At the DFT-PBE level, TlAg in Pm-3m shows a bulk modulus of 41 GPa.
In the lab, bulk SrSi2 (P4132) shows a band gap of 0.04 eV (infrared optical conductivity). According to r2SCAN+D3(BJ), a (001)-oriented strontium disilicide surface in P4<sub>1</sub>32 (4.9 Å film) has a calculated band gap of 0.00 eV.
According to DFT (LDA), a sheet of In4Te2SeS in Cm (1 layer) (remark: doubtful: it includes the strain energy of another functional's geometry) has a formation energy of -0.33 eV per atom.
At the DFT-PBE level, a (11-20)-oriented lanthanum lutetium oxide surface in P3m1 (3.8 Å film) shows a surface energy of 0.87 J/m².
When In0.5Ga0.5P (alloy) is measured, the band gap is 1.99 eV (13 K, direct). At the DFT-HSE06 level, CuAu-type InGaP<sub>2</sub> shows a calculated band gap of 1.65 eV.
According to DFT-PBE, a neutral Co vacancy (14-fold site) in Sr2Co2O5 in P4/mmm (36-atom cell) (remark: doubtful) has a density of states within about 0.4 eV of the Fermi level of 0.425 states/eV per atom and a spin polarisation near the Fermi level of -82.98 %.
According to DFT-PBEsol, a neutral vacancy on the Ti sublattice in HfTi<sub>2</sub>Si<sub>3</sub>C<sub>6</sub> in P31m (36-atom cell) (remark: doubtful: the moment doesn't fit the electron count, so bands are partly filled on this k-mesh) has a calculated widest gap near the Fermi level of 0.564 eV and a calculated gap between filled and empty levels of 0.000 eV.
According to DFT-PBEsol, a (10-10)-oriented CoCu<sub>3</sub>Sn<sub>4</sub> surface in P-3m1 (3.5 Å film) has a density of states within about 0.2 eV of the Fermi level of 0.556 states/eV per atom.
According to DFT-PBEsol, a slab model of the (100) surface of nickel monosilicide (about 8 Å thick, with Ge for the outermost Si) has a mean distance to the nearest neighbour of 2.296 Å, a height between the outermost atoms of 7.109 Å and a distance from a replaced site to the nearest atom of the rest of the film of 2.390 Å.
According to MACE-MPA-0 (machine-learned potential), FePdAs<sub>2</sub>Se<sub>2</sub> in P2<sub>1</sub> has a volume of 17.5 Å³ per atom.
At the DFT-PBEsol level, a (101)-oriented Cu<sub>2</sub>Al<sub>3</sub> surface in I4/mmm (10.9 Å film) shows a surface energy of 1.34 J/m².
According to PET-OMat-S (machine-learned potential), S at the Br position in Cs<sub>3</sub>Rb<sub>3</sub>Cl<sub>3</sub>IBr<sub>2</sub> in Cmm2 (1 in 6) has a substitution energy of 2.75 eV.
According to DFT-PBEsol, a neutral vacancy on the Li sublattice in LiC in Immm (under -1.2% of biaxial strain in the (001) plane, 32-atom cell) has a net spin moment of the cell of 0.997 μB and a largest spin moment on one atom of 0.091 μB.
At the DFT-r2SCAN level, a (11-20)-oriented CoNiCu surface in P3m1 (6.2 Å film) shows a work function of 4.41 eV.
Experiment gives Te (hexagonal, P3121) a work function of 4.95 eV. According to PBEsol+D3(BJ), a (0001)-oriented trigonal tellurium surface in P3<sub>1</sub>21 (13.9 Å film) has a work function of 4.59 eV.
At the mBJ level, Mg<sub>2</sub>SiGeN<sub>4</sub> in Pc shows an electron effective mass of 0.35 electron masses.
According to HSE03, a sheet of NiClI in R3m (3 layers) (remark: doubtful: the run may have ended in a false, metastable or unconverged electronic or spin state) has a magnetic moment of 0.67 μB per atom.
At the DFT-PBE level, MgLa<sub>6</sub>Al in P4/mmm shows a density of states within about 0.4 eV of the Fermi level of 1.224 states/eV per atom.
At the DFT-PBEsol level, a (110)-oriented chalcopyrite cadmium tin arsenide surface (6.5 Å film) shows a surface energy of 0.57 J/m².
Experiment gives TiO2 (rutile, P42/mnm) a mean surface energy of 2.2 J/m² (surface enthalpy). At the DFT (LDA) level, a (010)-oriented titania surface in Pnma (7.4 Å film) shows a surface energy of 0.58 J/m².
At the HSEsol level, a (11-20)-oriented B<sub>2</sub>NP surface in R3m (8.7 Å film) shows a calculated band gap of 1.12 eV.
According to PET-OMat-S (machine-learned potential), Cl at the S position (next to 1 Cd and 3 Hg) in CdHgS<sub>2</sub> in P3m1 (1 in 18) has a substitution energy of -0.83 eV.
According to BLYP, O at the N position (next to 4 In, 1 Sc and 1 Y) in YScInN<sub>3</sub> in I4mm (3.7% O) has a calculated widest gap near the Fermi level of 0.755 eV and a calculated gap between filled and empty levels of 0.000 eV.
At the DFT (LDA) level, SrCu<sub>2</sub>S<sub>2</sub> in I4/mmm (remark: doubtful: it includes the strain energy of another functional's geometry) shows a formation energy of -1.05 eV per atom.
According to SCAN, LuLaB<sub>8</sub> in Pmc2<sub>1</sub> has a density of states within about 0.4 eV of the Fermi level of 0.113 states/eV per atom.
According to DFT-PBEsol, a slab model of the (110) surface of copper (about 10 Å thick) has a calculated band gap of 0.00 eV.
As measured, Co (Im-3m) has an ordered moment of 1.7 μB (film, for Co). At the DFT (LDA) level, bcc cobalt shows a density of states within about 0.4 eV of the Fermi level of 1.492 states/eV per atom, a spin polarisation near the Fermi level of -80.40 % and a largest spin moment on one atom of 1.787 μB.
At the DFT (LDA) level, the (010) surface of In2AlAsSb2 in Imm2 (19.8 Å film) shows an ionization energy of 4.77 eV.
At the DFT-HSE06 level, a 2D slab of Bi<sub>3</sub>SbTe<sub>6</sub> in Cm (2 layers) shows a calculated band gap of 0.79 eV.
At the SCAN level, In4Al2PAs5 in Cm (remark: doubtful: it includes the strain energy of another functional's geometry) shows a formation energy of -0.41 eV per atom.
At the DFT-PBEsol level, a (11-20)-oriented PdTeSe surface in P3m1 (9.8 Å film) shows a work function of 4.63 eV.
According to PBE+D3(BJ), ScNbP<sub>2</sub>Br<sub>2</sub> in Pm has a lattice constant a of 5.745 Å, a lattice constant b of 3.605 Å, a lattice constant c of 6.581 Å, a density of 4.383 g/cm³, a mean distance to the nearest neighbour of 2.512 Å and a β of the conventional cell of 91.56 °.